BaK2SiO4 (Pmn21, No. 31) by r²SCAN -> atomic volume 17.0 Å3/atom
iron orthosilicate spinel by HSE -> atomic volume 10.0 Å3/atom [measured: volume 9.98 Å³/atom (296 K, diffraction)]